DFT results

At the DFT-r2SCAN level, Y2RhCu in P4/mmm, no. 123 shows an electrons per atom (filled shells, Y 4d) of 2.1, a band centre from the Fermi level (filled shells, Y 4d) of -2.24 eV, an electrons per atom (filled shells, Rh 4d) of 8.4, a band centre from the Fermi level (filled shells, Rh 4d) of -2.37 eV, an electrons per atom (filled shells, Cu 3d) of 9.7 and a band centre from the Fermi level (filled shells, Cu 3d) of -3.28 eV.

At the r2SCAN+rVV10 level, C4H10HgS2 in C2/c, no. 15 shows a field gradient Vzz (S) of -18.6 ×10²¹ V/m², a field gradient's asymmetry (S) of 0.73, a quadrupole coupling size (S) of 31.3 MHz and a highest NQR line (S) of 17.0 MHz.

At the r2SCAN+rVV10 level, Tl2TiCl4F2 in C2/m, no. 12 shows a mean Bader charge (Tl) of 0.82 e, a mean Bader charge (Ti) of 2.27 e, a mean Bader charge (Cl) of -0.63 e and a mean Bader charge (F) of -0.69 e.

According to DFT-r2SCAN, Sr2Rh4GaGe3 in P-4m2, no. 115 has an electrons per atom (filled shells, Ge 4s) of 1.5, a band centre from the Fermi level (filled shells, Ge 4s) of -9.19 eV, an electrons per atom (filled shells, Ge 4p) of 2.9 and a band centre from the Fermi level (filled shells, Ge 4p) of -3.46 eV.

According to DFT-r2SCAN, TiVWIr in F-43m, no. 216 has a nearest neighbours (Ti–Ir) of 2.66 Å, a nearest neighbours (Ti–W) of 2.66 Å and a nearest neighbours (V–W) of 2.66 Å.

According to DFT-r2SCAN, VNiPd4 in C2/m has a formation energy of -0.1 eV/atom.

At the DFT-r2SCAN level, HoPt3 in Pm-3m shows a volume of 17 Å³/atom. In experiments on it, the volume is 16.71 Å³/atom (diffraction).

According to r2SCAN+rVV10, Ba5Sb4 in Cmce has a bulk modulus of 31 GPa.